We ran r2SCAN meta-GGA on InRhCu10 [Cm] and found that its cell volume per atom is 12.5 Å^3/atom.
When CoPt3 [P4/mmm] is calculated with PET-OMat-S (machine-learned potential), the cell volume per atom is 14.5 Å^3/atom. Experimentally, CoPt3 (Pm-3m) has a volume of 14.06 Å³/atom (diffraction).
When Ru2SnPb3 [Fmm2] is calculated with r²SCAN+rVV10, the cell volume per atom is 20.9 Å^3/atom.
When IrCoRhAl4 [Amm2] is calculated with DFT (PBEsol), the cell volume per atom is 14.0 Å^3/atom.
We ran PET-OMat-S (machine-learned potential) on CaNiIn4 [Cmcm] and found that its cell volume per atom is 23.1 Å^3/atom. Experiment gives it a volume of 22.13 Å³/atom (diffraction).
We ran DFT (PBEsol) on LaSc5Al4 [P4/mmm] and found that its cell volume per atom is 20.7 Å^3/atom.
We ran MACE-MPA-0+D3(BJ) (machine-learned potential) on AlBiTaNbO8 [P2] and found that its cell volume per atom is 12.1 Å^3/atom.
We ran PET-OMat-S (machine-learned potential) on K2NiF4-type Sr2CrO4 and found that its cell volume per atom is 13.5 Å^3/atom. Experimentally, Sr2CrO4 (Pna21) has a volume of 14.80 Å³/atom (diffraction).